DFT results

Au2AgZn [P4mm] | PBEsol (remark: without LO-TO splitting) | ω_max(Γ): 178 cm⁻¹
TiMoS3Se [P3m1], +0.75% strain applied along the [11-20] axis | rVV10 | lowest zone-centre optic mode frequency (negative when imaginary): 26.26 cm⁻¹
MgBePH [P3m1] | r2SCAN | volumetric mass density: 2.240 g/cm³ | mean nearest-neighbour (NN) spacing: 1.807 Å | a-axis lattice constant: 3.575 Å | length of lattice vector c: 4.373 Å | mean bond length between the Mg site and its 3 nearest neighbours: 2.148 Å
hexagonal GaP | PBEsol (remark: without LO-TO splitting) | ω_max(Γ): 366 cm⁻¹; vs expt.: GaP (zinc blende, F-43m): highest zone-centre phonon = 367.3 cm⁻¹ (300 K, Raman scattering)